Simulation summary

According to GFN1-xTB (tight binding), Al4P3As (P-4m2, tetragonal) (under biaxial strain of +2% in the (001) plane) has an E_strain of 4.941 meV/atom and an average in-plane stress (tensile positive) of 1.780 GPa.
At the PBEsol level, orthorhombic yttrium orthoaluminate (under biaxial strain of -1.6% in the (001) plane) shows an E_strain of 5.993 meV/atom and an average in-plane stress (tensile positive) of -6.047 GPa.
According to r2SCAN, IrPS (P213) (+2.4% uniaxial strain along [001]) has an E_strain of 11.27 meV/atom and a stress along the uniaxial loading direction (positive for tension) of 9.688 GPa.
According to r2SCAN, Zr3PtNi2Zn3 (P-62m, hexagonal) has an atomic volume of 16.1 Å^3/atom.
At the HISS level, Y2C3N6 (C2/m, monoclinic) (under biaxial strain of -4.5% in the (001) plane) (remark: without LO-TO splitting) shows a highest optical phonon frequency at Γ of 2207 1/cm.
At the rev-vdW-DF2 level, LiH4WNS4 (I-4, tetragonal) shows an atomic volume of 16.9 Å^3/atom.
According to PET-MAD-S 1.6 (machine-learned potential), AgCu2In (Ama2, orthorhombic) has a compression modulus of 100 GPa.
According to PBEsol, W2TiSi2C5 (R3m, rhombohedral) ([0001] axis strained by +3%, remaining dimensions unchanged) has a density of states N(E) averaged over approximately EF ± 0.2 eV of 0.363 states/eV per atom, an E_strain of 13.01 meV/atom and a stress along the uniaxial loading direction (positive for tension) of 11.59 GPa.
At the rev-vdW-DF2 level, PbSi6C7 (I-4m2, tetragonal) shows a CBM effective mass of 0.33 mₑ.
According to TPSS, CaF2-type PtGa2 (uniaxial [001] strain of +1%) has an atomic volume of 17.6 Å^3/atom. When unstrained PtGa2 (Fm-3m) is measured, the volume is 17.21 Å³/atom (diffraction).
At the HSE06 level, TaRh2 (P-1) shows an atomic volume of 14.9 Å^3/atom.
At the PBEsol level, Ca2PSb2 (Immm) shows an atomic volume of 25.2 Å^3/atom.